Simulation summary

Q: What does HISS give for the (110) surface of PaCl4 (I41/amd) (11.7 Å film)?
A: The computed electronic band gap is 3.3 eV.

Q: What does PBEsol give for Cs3 F1 H2 (100) (#139) (film thickness 6.5 Å)?
A: The computed electronic band gap is 1.6 eV.

Q: What does PBEsol give for the (110) surface of Ca2W2N5 (C2/m) (14.0 Å film) (remark: doubtful: the gap is so narrow that the bands may be crossed or inverted)?
A: The computed electronic band gap is 0.1 eV.

Task: estimate the HSE06 result for Co3 Fe4 Ni2 Pt1 (010) (#38) (film thickness 5.4 Å).
Answer: computed electronic band gap 0.0 eV

Task: estimate the PBEsol result for Nb1 Sc1 Si1 (100) (#139) (film thickness 3.8 Å).
Answer: computed electronic band gap 0.0 eV

Q: What does r2SCAN+rVV10+SOC give for Mo2Re2S5Te3 (Pm)?
A: The computed electronic band gap is 0.0 eV.

Q: What does HISS+SOC give for Ni1 Pd2 V4 (#65)?
A: The computed electronic band gap is 0.0 eV.

Q: What does HSE06 give for C1 Ti3 (100) (#71) (film thickness 9.1 Å)?
A: The computed electronic band gap is 0.0 eV.

Task: estimate the HSE03 result for Au1 Cu2 In1 Sn4 (#164).
Answer: computed electronic band gap 0.0 eV

Q: What does PBEsol+D3(BJ) give for the (010) surface of Ag2SbS3 (Imm2) (11.8 Å film) (remark: doubtful: the cell's symmetry or starting geometry may have kept it from a lower structure)?
A: The computed electronic band gap is 0.0 eV.

Q: What does HSE06 give for a (11-20)-cut slab of C1 Y3 (thickness ≈ 7 Å, Lu substituted for the outermost Y)?
A: The computed electronic band gap is 0.0 eV.

Q: What does HSE06 give for Al2 Au1 La1 Pt1 (100) (#129) (film thickness 4.4 Å)?
A: The computed electronic band gap is 0.0 eV.

Q: What does r2SCAN+rVV10 give for the (010) surface of Mg2TaN3 (C2/m) (13.9 Å film)?
A: The computed electronic band gap is 0.5 eV.

Q: What does PBEsol+D3(BJ) give for B1 Ga2 In1 N1 P3 (#1)?
A: The computed electronic band gap is 0.5 eV.

In the lab, bulk P1 S3 Zn1 (C2/m) shows a band gap of 3.3 eV (optical absorption).
Q: What does HSE06+D3 give for an isolated sheet of P1 S3 Zn1 (#148) (layer number N = 1)?
A: The computed electronic band gap is 3.4 eV.

Task: estimate the r2SCAN result for Co3 Fe1 Mn1 Ni1 Pd2 (#12).
Answer: computed electronic band gap 0.0 eV

Experimentally, bulk ZrAl3 (tetragonal, I4/mmm) has a band gap of 0 eV (a metal, no gap).
Task: estimate the HSE06 result for L12 ZrAl3 (111) (#221) (film thickness 7.1 Å).
Answer: computed electronic band gap 0.0 eV

Q: What does r2SCAN+rVV10 give for F6 Fe1 Fr3 (#225)?
A: The computed electronic band gap is 2.6 eV.

In the lab, ThSi2 (P6/mmm) shows a band gap of 0 eV (β, a metal, no gap).
Q: What does HSE06 give for AlB2-type ThSi2?
A: The computed electronic band gap is 0.0 eV.

Task: estimate the LDA result for ordered In0.25Al0.75As (11-20) (#156) (film thickness 10.2 Å).
Answer: computed electronic band gap 1.4 eV

Task: estimate the HISS result for Cl1 F3 Pd1 Rb2 (110) (#38) (film thickness 8.9 Å).
Answer: computed electronic band gap 4.7 eV

Task: estimate the HSE06 result for Ag2 Mg1 Se4 Ti1 (100) (#82) (film thickness 14.8 Å).
Answer: computed electronic band gap 1.7 eV

Task: estimate the AM05 result for Cr3 V3 W2 (#166).
Answer: computed electronic band gap 0.0 eV

Q: What does rMS-RPBEl give for Ge2 Pd1 Ru1 Sr1 (#119)?
A: The computed electronic band gap is 0.0 eV.